Calculated properties

| Compound | Symmetry | Case | observed | Functional | Mean atomic volume [Å^3/atom] |
|---|---|---|---|---|---|
| Al2Pt | I4/mmm | - | Al2Pt (Fm-3m): volume = 17.20 Å³/atom (diffraction) | rVV10 | 15.6 |
| vacancy-ordered double perovskite Rb2SnBr6 | Fm-3m | - | - | GGA-PBEsol | 33.3 |
| rock-salt TiN | Fm-3m | +1.2% uniaxial strain along [001] | unstrained TiN (Fm-3m): volume = 9.49 Å³/atom (diffraction) | MEAM (force field) | 9.6 |
| LaGa2 | P6/mmm | - | volume = 23.72 Å³/atom (293 K, diffraction) | PET-OMAD-S (machine-learned potential) | 23.0 |
| B2 RuTi | - | - | volume = 14.47 Å³/atom (diffraction) | MACE-MPA-0 (machine-learned potential) | 14.6 |
| rhombohedral perovskite potassium niobium oxide | - | -2.25% biaxial strain in the (0001) plane | unstrained KNbO3 (P4mm): volume = 12.98 Å³/atom (diffraction) | RPBE | 13.5 |
| Ti$_2$VCN$_2$ | I4mm | - | - | r²SCAN | 9.4 |
| Heusler NbRu$_2$Al | - | at 9 GPa | NbRu2Al (Fm-3m) at ambient pressure: volume = 14.43 Å³/atom (diffraction) | PET-OMAD-S (machine-learned potential) | 13.8 |